Computed values

Ag1 P2 Sn2 (R-3m) by DFT (r2SCAN) => V/N 22.8 Å³ per atom
Cs2SnBr6 (Fm-3m) by DFT-PBE => V/N 39.6 Å³ per atom
C2H5S2Cl9 (P1) by r2SCAN+D3 => V/N 21.2 Å³ per atom
Ba2 Lu2 O5 (Cmcm) by hybrid DFT (HSE06) => V/N 16.4 Å³ per atom
Ta1 V1 W2 (F-43m) by DFT (r2SCAN) => V/N 15.7 Å³ per atom
perovskite gadolinium chromite by DFT-PBE => V/N 11.3 Å³ per atom [observed: volume 11.13 Å³/atom (diffraction)]
Cl12 Fe1 Li1 Mo3 (P312) by r2SCAN+U+rVV10 => V/N 22.8 Å³ per atom
Cs2 F6 Te1 (R3m) by DFT (r2SCAN) => V/N 23.1 Å³ per atom
BaPbUO6 (P4/nmm) by DFT (r2SCAN) => V/N 17.0 Å³ per atom
CaNiTeO6 (P312) by r2SCAN+U => V/N 12.2 Å³ per atom
F1 Fe2 O5 P1 (Cc) by DFT-PBE => V/N 18.9 Å³ per atom
silver nickelate (R-3m) by r2SCAN+U => V/N 11.5 Å³ per atom
orthorhombic calcium hafnate by r2SCANh => V/N 12.6 Å³ per atom
Ca1 Sb1 Sr1 (I4/mmm) by r2SCAN+rVV10 => V/N 34.1 Å³ per atom
hexagonal Laves phase GdRe2 by DFT (r2SCAN) => V/N 18.8 Å³ per atom
Ni6Ge2P (P-62m) by DFT (r2SCAN) => V/N 11.5 Å³ per atom